- diiron trioxide (Fe2O3) in R-3c: PET-OMat-S (machine-learned potential) volume 10.6 Å³ per atom [lab value: Fe2O3 (C2/c): volume 10.07 Å³/atom (293 K, diffraction)]
- Mn2FeNi in P4/mmm: DFT-PBEsol volume 11.2 Å³ per atom
- GeTiO3 in R-3: rev-vdW-DF2 volume 14.1 Å³ per atom
- lithium selenoindate (LiInSe2) in Pna2_1: DFT-PBEsol volume 25.9 Å³ per atom
- Sb4S3Te3 in Cm: PBE+D3(BJ) volume 27.7 Å³ per atom
- aluminum orthoniobate (AlNbO4) in P2_1: DFT-PBEsol volume 9.8 Å³ per atom
- VW2Si6 in Fmmm: DFT-PBE volume 13.5 Å³ per atom
- Zn2SeTe in P2: Stillinger-Weber (force field) (remark: doubtful: it relaxed to a cell whose proportions differ from the given one's by over 8%) volume 24.3 Å³ per atom
- fcc nickel: PET-OMat-S (machine-learned potential) volume 10.8 Å³ per atom [lab value: volume 10.94 Å³/atom (293 K, diffraction)]
- ScVTa2O8 in Imm2: DFT-PBEsol volume 11.4 Å³ per atom
- yttrium monochloride (YCl) in R-3m: DFT (LDA) volume 25.4 Å³ per atom
- CdZn4Se5 in I-4m2: Stillinger-Weber (force field) volume 23.7 Å³ per atom
- Li2Ag4ZnGa in P4/mmm: DFT-PBEsol volume 15.1 Å³ per atom
- Pb2SSe in R-3m: SevenNet-l3i5 (machine-learned potential) volume 28.6 Å³ per atom
- LiAg2Ga in Fm-3m: SevenNet-l3i5 (machine-learned potential) volume 16.3 Å³ per atom
- caesium graphite (CsC8) in P6/mmm: PET-OMat-S (machine-learned potential) volume 14.8 Å³ per atom
- Cs3BrI2 in Cmmm: DFT-PBEsol volume 43.5 Å³ per atom
- AgCu3O2 in R-3m: PBEsol+U+D3 volume 13.7 Å³ per atom
- Sn3S2Se4 in Cm: PBE+D3(BJ) volume 24.5 Å³ per atom
- TiNbCN in C2/m: DFT-r2SCAN volume 10.4 Å³ per atom
- TiRu3O8 in Immm: DFT-PBE volume 10.7 Å³ per atom
- Sb4S3Se3 in Pmn21: r2SCAN+D3(BJ) volume 26.1 Å³ per atom
- Bi3SbAsO4Cl in P1: DFT-PBE volume 19.7 Å³ per atom
- Si6C4SnGe in P1: DFT-PBEsol volume 13.5 Å³ per atom
- TaVMo2O11 in R3m: PET-MAD-S 1.6+D3(BJ) (machine-learned potential) volume 14.5 Å³ per atom
- HfTiNb2O8 in Cm: DFT-r2SCAN volume 12.5 Å³ per atom
- Cu3Ti-type Cu3Sn: DFT-PBEsol volume 13.9 Å³ per atom [lab value: volume 14.05 Å³/atom (diffraction)]
- diamond cubic elemental silicon in Fd-3m: WC volume 20.4 Å³ per atom [lab value: volume 20.02 Å³/atom (diffraction)]
- BaFe2Se3 in Pnma: SevenNet-0 (machine-learned potential) (remark: not the ground state) volume 25.2 Å³ per atom [lab value: volume 25.21 Å³/atom (300 K, diffraction)]
- antiperovskite Ca3GeN: DFT-PBEsol volume 21.5 Å³ per atom [lab value: volume 21.53 Å³/atom (diffraction)]
- tetragonal lanthanum carbide in I4/mmm: PET-OMat-S (machine-learned potential) volume 17.1 Å³ per atom [lab value: volume 16.95 Å³/atom (diffraction)]
- HgCdSTe in R3m: Stillinger-Weber (force field) volume 29.0 Å³ per atom